Co12Ir23Zn13 (space group P3m1) / r²SCAN (remark: the magnetic order is undecided) / magnetic moment: 0.00 μB per atom
Ni3AuN (space group Pm-3m), (310) face / PBEsol / work function: 4.97 eV
K$_{4}$Li$_{2}$CaSiAs$_{4}$ (space group I$\bar{4}$2m) / r²SCAN / bulk modulus: 26 GPa
Na$_{7}$TlCl$_{8}$ (space group P4/mmm) / r²SCAN+rVV10 / shear modulus: 14 GPa / Young's modulus: 37 GPa
In$_{6}$MoO$_{12}$ (space group R$\bar{3}$) / r²SCAN / formation energy: -1.88 eV per atom
Sr3Y68U2Mo11O144 (space group P-1) / r²SCAN / volume: 13.6 Å³ per atom
SnSbSe$_{2}$S$_{2}$ (space group P$\bar{3}$m1) / r²SCAN+rVV10 / volume: 24.9 Å³ per atom
ordered Hf$_{0.25}$Zr$_{0.75}$O$_{2}$ (space group P$\bar{4}$2m) / r²SCAN / formation energy: -3.74 eV per atom
Ti2Nb2InSnB6 (space group P3m1) / r²SCAN / magnetic moment: 0.00 μB per atom
ordered In$_{0.2}$Al$_{0.8}$N (space group P2$_{1}$) / HSE06 / calculated band gap: 4.21 eV; vs experiment: In0.2Al0.8N (alloy, P63mc): band gap = 4.44 eV (film, in the basal plane, 300 K, spectroscopic ellipsometry)
K2MgSiTe2Se2 (space group P-42_1m) / r²SCAN+rVV10 / density: 3.86 g/cm³ / energy above competing phases: 11 meV/atom / cohesive energy: 3.40 eV/atom
Na$_{2}$Ca(O$_{2}$)$_{2}$ (space group C2/c) / r²SCAN / bulk modulus: 51 GPa
alpha-Ti$_{2}$Be$_{17}$ / r²SCAN / volume: 8.8 Å³ per atom
In(OH)2F (space group Pmn21), (010) surface / HSE06, as a correction to r²SCAN+rVV10 / ionisation energy by HSE06: 8.18 eV / electron affinity by HSE06 at the most stable face: 3.30 eV
HgCdSi$_{2}$As$_{4}$ (space group I$\bar{4}$) / r²SCAN / magnetic moment: 0.00 μB per atom
BeWN2 (space group R3m), (10-11) surface / r²SCAN (remark: may be polar) / surface energy: 2.54 J/m²
Sr$_{2}$LaPt$_{2}$ (space group R$\bar{3}$) / r²SCAN / magnetic moment: 0.00 μB per atom
Fe$_{5}$Co$_{4}$ (space group I4/mmm) / r²SCAN / volume: 11.4 Å³ per atom
CuMgZnTe$_{3}$ (space group P$\bar{1}$) / r²SCAN+rVV10 / largest atomic moment: 0.19 μB / magnetisation: 0.00 T / size of the spin polarisation at Fermi level: 0.00 %
Sr2(SO4)2·H2O (space group P3121) / r²SCAN / magnetic moment: 0.00 μB per atom
Fe3Pd4 (space group C2/m), (112) surface / r²SCAN / work function: 4.71 eV
LuV$_{6}$S$_{8}$ (space group P2/c) / r²SCAN / formation energy: -1.45 eV per atom
Ga$_{5}$V$_{4}$O$_{16}$(AsO$_{4}$)·H$_{2}$O (space group P1) / r²SCAN / volume: 16.8 Å³ per atom
Si8BC6N (space group Pmn21) / r²SCAN / magnetic moment: 0.00 μB per atom